Simulation summary

ordered Ge$_{0.75}$Si$_{0.25}$ [P$\bar{1}$], neutral Si-on-Ge antisite defect (next to 2 Ge and 2 Si), 32-atom cell, Si-rich; rev-vdW-DF2 (remark: doubtful: it includes the strain energy of another functional's geometry); formation energy E$_f$: 0.0 eV
C54 TiSi$_2$ [Fddd]; DFT-PBEsol; unit-cell parameter a: 4.762 Å; cell parameter along the b axis: 8.182 Å; lattice constant c: 8.496 Å; D$_{calc}$: 4.175 g/cm^3; mean nearest-neighbour distance: 2.523 Å; minimum atomic pair distance r$_{min}$: 2.516 Å; vs measured: a = 4.8, b = 8.268, c = 8.552 Å (diffraction, on the paper's own axes), density = 4.043 g/cm³
InGaAl3B3N8 [Pm]; PET-OMAD-S (machine-learned potential); θ$_D$ from elastic constants: 808.2 K
6R-TaS$_2$, P-for-S substitution (site 4 of 4), 1 in 16; PET-OMAD-S (machine-learned potential) (remark: doubtful: it includes the strain energy of another functional's geometry); substitution energy E$_{sub}$: 2.0 eV
CuAl$_3$(010) surface [C2/m], 8.3 Å film; DFT-PBEsol (remark: doubtful); N(E) within ~0.2 eV of E$_F$: 0.350 states/eV per atom
CuPt-ordered Ga2PAs [R3m], (11-20) surface, 6.0 Å film; WC; E$_{vac}$ − E$_{VBM}$: 5.2 eV
HfZrGe2O8 [I-4m2]; RPBE; volume per atom: 12 A^3/atom
Co, (0001)-oriented slab, about 14 Å thick, with Ag for the outermost Co; DFT-r2SCAN; calculated bandgap: 0.0 eV
3C-SiC(110) surface, 6.2 Å film, hydrogen-capped; r2SCAN+D4; EA: 2.5 eV
CdMnZnTe$_3$(010) surface [Imm2], 8.8 Å film; DFT (LDA) (remark: doubtful: it includes the strain energy of another functional's geometry); E$_{surf}$: 0.4 J/m2
cassiterite (SnO$_2$), N-for-O substitution, 1 in 16; DFT-PBEsol; substitution energy E$_{sub}$: 4.5 eV
Cs$_2$PbSnCl$_6$ [P4/m]; DFT-PBEsol; formation energy per atom: -1.5 eV atom⁻¹
InGaSe$_3$ [R32], Zn-for-Ga substitution, 1 in 6; DFT (LDA) (remark: doubtful: it includes the strain energy of another functional's geometry); substitution energy E$_{sub}$: 0.7 eV
VSiC2 [R3m], (11-20) surface, 7.7 Å film; PET-OMAD-S (machine-learned potential); E$_{surf}$: 2.3 J/m2
ordered Ge$_{0.25}$Si$_{0.75}$(001) surface [C2/m], 20.0 Å film, hydrogen-capped; PET-MAD-S 1.6 (machine-learned potential); surface energy γ relative to the bulk crystal and gas-phase H$_2$: 0.597 J/m2
marcasite-type RuSb$_2$(100) surface, 12.0 Å film; HSEsol (remark: doubtful: the step to a band edge, which was taken from another method's bands, may not hold here); work function: 4.9 eV
Ba3SrNb2O9 [P-3m1], Ca substituting for Ba (12-fold site), 1 in 6; DFT-PBEsol; substitution energy E$_{sub}$: 0.9 eV
Mo, (111) film, about 8 Å thick, with Nb for the outermost Mo; AM05; N(E) within ~0.2 eV of E$_F$: 0.825 states/eV per atom
InScO3 [C2/m]; DFT (LDA); calculated bandgap: 2.8 eV
CoNiB$_2$ [Amm2]; MACE-MPA-0 (machine-learned potential); formation energy per atom: -0.3 eV atom⁻¹
ordered AlP$_{0.5}$As$_{0.5}$(11$\bar{2}$0) surface [R3m], 6.0 Å film; PBE+D3(BJ); EA: 5.2 eV
ordered Hf$_{0.25}$Zr$_{0.75}$O$_2$ [I$\bar{4}$2m], neutral Zr vacancy defect (site 1 of 2), 24-atom cell, from the pure elements; DFT (LDA) (remark: doubtful: it includes the strain energy of another functional's geometry); formation energy E$_f$: 17.6 eV
B20 CoSi [P213]; DFT (LDA); volume per atom: 10 A^3/atom
Ca$_2$InN [P2$_1$/m], S-for-N substitution, 1 in 8; DFT-PBE; N(E) within ~0.4 eV of E$_F$: 0.257 states/eV per atom